Simulation summary

## CoAgCu$_2$ (R3m)
PET-OMat-S (machine-learned potential) results
V/N: 13 Å3/atom

## Nb5Cu (P4/mmm)
PET-OMat-S (machine-learned potential) results
V/N: 17 Å3/atom

## Ti4MoIr5 (P4/mmm)
PET-OMAD-S (machine-learned potential) results
V/N: 15 Å3/atom

## SnGeSi4 (I-4m2)
DFT (PBEsol) results
V/N: 23 Å3/atom

## AuIn$_6$Bi$_2$ (P2/m)
DFT (PBEsol) results
V/N: 28 Å3/atom

## Cu$_4$Rh$_2$Ti$_5$Al (I4mm)
DFT (PBEsol) results
V/N: 14 Å3/atom

## Ti2Al (P63/mmc)
PET-OMat-S (machine-learned potential) results
V/N: 16 Å3/atom

## FeCo2 (C2/m)
PET-OMat-S (machine-learned potential) results
V/N: 11 Å3/atom

## Ti$_2$PBi (P6$_3$/mmc)
DFT (r2SCAN) results
V/N: 19 Å3/atom

## monoclinic KAuCl2 (C2/m)
PET-OMat-S (machine-learned potential) results
V/N: 40 Å3/atom

## La$_2$CuNiRu$_2$Ge$_4$ (C222)
DFT (r2SCAN) results
V/N: 18 Å3/atom

## Pb$_4$Sn$_2$Mg$_2$Te$_3$S$_5$ (P1)
PET-OMAD-S (machine-learned potential) results
V/N: 27 Å3/atom

## VW$_3$Co$_4$Ge$_4$ (Pm)
DFT (r2SCAN) results
V/N: 13 Å3/atom

## Fe$_2$Au$_4$Pd$_3$ (C2/m)
r²SCAN+rVV10 results
V/N: 15 Å3/atom

## Cu$_6$ZnO$_8$ (Fm$\bar{3}$m)
DFT (r2SCAN) results
V/N: 12 Å3/atom

## CuAlSe2 (P42/m)
hybrid DFT (HSE06) results
V/N: 29 Å3/atom
experimental value: CuAlSe2 (I-42d): volume 21.54 Å³/atom (diffraction)

## CuGa$_2$PS$_2$ (I$\bar{4}$m2)
r²SCAN+D3(BJ)-ATM results
V/N: 19 Å3/atom

## Ag$_4$Cu$_5$ (C2/m)
PET-OMat-S (machine-learned potential) results
V/N: 15 Å3/atom

## In6AlGaAs2Sb6 (Cm)
PET-MAD-S 1.6 (machine-learned potential) results
V/N: 32 Å3/atom

## YLuCu$_2$C$_2$ (Fmmm)
r²SCAN+SOC results
V/N: 15 Å3/atom

## ordered Li$_2$Te$_{0.75}$S$_{0.25}$ (Pm$\bar{3}$m)
PET-OMat-S (machine-learned potential) results
V/N: 21 Å3/atom

## MgCdCu$_3$Si (P6$_3$mc)
DFT (PBEsol) results
V/N: 14 Å3/atom

## Ca4Rh2Zn3 (C2/m)
PET-OMat-S (machine-learned potential) results
V/N: 24 Å3/atom

## La$_{10}$Ag$_8$ZnCu (I4/mmm)
MACE-MPA-0 (machine-learned potential) results
V/N: 28 Å3/atom